- Ba₃Se₉Ta₂ [P2₁/c, monoclinic]: PBE0 cell volume per atom 29.3 Å3/atom [experimental value: volume 28.37 Å³/atom (273 K, diffraction)]
- Cd₆Yb [I23, cubic]: r2SCAN E_form -0.23 eV/atom
- CdEuGeSe₄ [Ama2, orthorhombic]: HSEsol lattice constant a 10.709 Å, b lattice parameter 10.580 Å, c lattice constant 6.622 Å [experimental value: a = 10.752, b = 10.627, c = 6.674 Å (293 K, X-ray diffraction, on the paper's own axes)]
- α-cobalt(II) iodide: MS2 lattice constant a 4.027 Å, c lattice constant 6.913 Å [experimental value: a = 3.96, c = 6.65 Å (CdI2 type)]